Computed values

compound & symmetry & system & method & remark & result & observed \\
\hline
SnPtLuLi & F-43m, #216 & - & DFT-LDA & - & lowest optical-branch frequency at the BZ center (negative for an imaginary mode) 130.3 1/cm; one-third of the trace of the high-frequency dielectric tensor 18.33; orientationally averaged refractive index in the long-wavelength limit 4.281; birefringence Δn (ne − no) 0.000 & - \\
ZrTiPt & I4mm & - & HISS+SOC & - & calculated band gap 0.0 eV & - \\
cubic antiperovskite Li3SH & - & - & DFT-LDA & - & V/N 10 Å³/atom & - \\
Pt4ZrMg3 & Im-3m, #229 & - & HISS+SOC & - & DOS near EF (about ±0.2 eV) 0.469 states/eV per atom & - \\
lithium peroxide & P-6m2, #187 & +4.5% [0001]/[11-20] shear strain & r²SCAN0 & - & calculated band gap 5.3 eV & unstrained LiO (P63/mmc): optical gap = 3.0 eV (powder, 295 K, UV/Vis diffuse reflectance) \\
Rh3Fe2MnZr6 & Cmmm, #65 & - & DFT (PBEsol) & doubtful: it relaxed to a cell whose proportions differ from the given one's by over 8% & net magnetic moment μ 0.1 Bohr magnetons per atom & - \\
GaIr2Ta & I4/mmm, #139 & - & r2SCAN meta-GGA & - & V/N 15 Å³/atom & - \\
PbSi2Ge3 & Imm2, #44 & - & r2SCAN meta-GGA & - & DOS near EF (about ±0.2 eV) 0.032 states/eV per atom & - \\
ordered Ta0.5Nb0.5Cr2 & I-4m2, #119 & - & DFT (PBEsol) & - & DOS near EF (about ±0.4 eV) 1.091 states/eV per atom; largest normal-mode wavenumber at the simulation cell's Brillouin-zone center 418.9 1/cm; excess enthalpy over a mechanical mixture of Fd-3m TaCr2 and Fd-3m NbCr2 -0.044 meV atom⁻¹ & - \\
SnThK2Se2S2 & P2/m, #10 & - & PET-MAD-S 1.6+D3(BJ) (machine-learned potential) & - & E_f -1.6 eV per atom & - \\
HfZrTi2Si4 & Pm & - & AM05 & - & DOS near EF (about ±0.2 eV) 0.280 states/eV per atom & - \\
Ga4LuY3 & Cm, #8 & - & SG4 & - & calculated band gap 0.0 eV & - \\
Fe5As & Cmmm, #65 & - & DFT (PBEsol) & - & bulk modulus B 188 GPa & - \\
In2NaCsSi2 & P4mm, #99 & - & optB86b-vdW & - & DOS near EF (about ±0.2 eV) 0.180 states/eV per atom & - \\
InRu2Y3 & P4/mmm, #123 & - & r²SCAN+SOC & - & V/N 22 Å³/atom & - \\
CuPdSb2 & P-3m1, #164 & in the unit cell of PdAuSb2 & DFT (PBEsol) & - & DOS near EF (about ±0.2 eV) 0.399 states/eV per atom; average electron speed at the Fermi level 7.319 10⁵ m/s; isotropically averaged Drude plasma energy 6.107 eV; intraband plasma energy for polarisation parallel to the basal plane 6.476 eV; c-axis unscreened plasma energy 5.293 eV; direction-averaged resistivity scaling figure of merit (ρ0λ) 11.83 10⁻¹⁶ Ω m² & - \\
Zn2CdMgTe4 & I-42m, #121 & - & r2SCAN meta-GGA & - & reciprocal of the direction-averaged inverse hole effective mass 0.301 m_e & - \\
nickel diselenide & P-3m1, #164 & - & HSE12s & - & DOS near EF (about ±0.2 eV) 0.357 states/eV per atom; average electron speed at the Fermi level 4.864 10⁵ m/s & - \\
Li2Na2Cs4TeSe3 & Fmm2, #42 & at 3 GPa & r2SCAN meta-GGA & - & calculated band gap 2.7 eV & - \\
BiGaCdTe & R3m, #160 & - & HSE06 hybrid DFT & - & DOS near EF (about ±0.2 eV) 0.020 states/eV per atom & - \\
Li7Co & I4/mmm, #139 & - & r2SCAN meta-GGA & without LO-TO splitting & highest phonon wavenumber at q = 0 (without LO–TO splitting) 389 1/cm & - \\
Al2CuZnNi4 & Cmmm, #65 & - & DFT (PBEsol) & - & DOS near EF (about ±0.2 eV) 0.358 states/eV per atom; polycrystalline shear modulus in the Voigt-Reuss-Hill approximation 80.69 GPa; E_VRH 210.7 GPa; Hill-averaged Poisson ratio 0.305; aggregate compressional wave velocity VP 6.152 km/s; polycrystalline transverse sound velocity 3.256 km/s & - \\
Bi2Sr2O7 & Imma, #74 & - & DFT (PBEsol) & without LO-TO splitting & highest phonon wavenumber at q = 0 (without LO–TO splitting) 657 1/cm & - \\
ordered Mo0.25W0.75O3 & P1, #1 & - & PET-OMat-S (machine-learned potential) & - & V/N 14 Å³/atom & - \\